compound	space group	method	remark	result	experimental value
K$_2$NbF$_7$	P2$_1$/c, monoclinic	hybrid DFT (HSE06)	-	calculated smallest valence-to-conduction band separation at the same k-point 6.96 eV	-
NaLiMgSiTe$_4$	P2$_1$/m, monoclinic	hybrid DFT (HSE06)	-	calculated smallest valence-to-conduction band separation at the same k-point 1.35 eV; calculated band gap in the presence of spin-orbit coupling 1.25 eV; ρ 3.69 g/cm³; formation energy ΔE$_{cp}$ relative to the most competing phases 134 meV/atom	-
Ta$_3$Ni$_5$Sb$_5$	C2, monoclinic	hybrid DFT (HSE06)	-	calculated smallest valence-to-conduction band separation at the same k-point 1.07 eV	-
Li$_7$BiSe$_2$	I4/mmm, tetragonal	hybrid DFT (HSE06)	-	calculated smallest valence-to-conduction band separation at the same k-point 2.10 eV; calculated band gap in the presence of spin-orbit coupling 0.97 eV	-
ordered MgSe$_{0.75}$S$_{0.25}$	Pm$\bar{3}$m, cubic	hybrid DFT (HSE06)	-	calculated smallest valence-to-conduction band separation at the same k-point 2.82 eV; calculated band gap in the presence of spin-orbit coupling 2.70 eV	-
NaCaAlTeO$_6$	P312, trigonal	hybrid DFT (HSE06)	-	calculated smallest valence-to-conduction band separation at the same k-point 5.53 eV	-
Ag$_2$CuAsS$_4$	Pmn2$_1$, orthorhombic	hybrid DFT (HSE06)	-	calculated smallest valence-to-conduction band separation at the same k-point 1.22 eV; calculated band gap in the presence of spin-orbit coupling 1.21 eV	-
NdZnAsO	P4/nmm, tetragonal	hybrid DFT (HSE06)	4f levels left out	calculated smallest valence-to-conduction band separation at the same k-point 1.64 eV; calculated band gap in the presence of spin-orbit coupling 1.53 eV	band gap 1.9 eV (optical), optical gap 1.9 eV (roughly, at an unstated temperature, by optical measurement)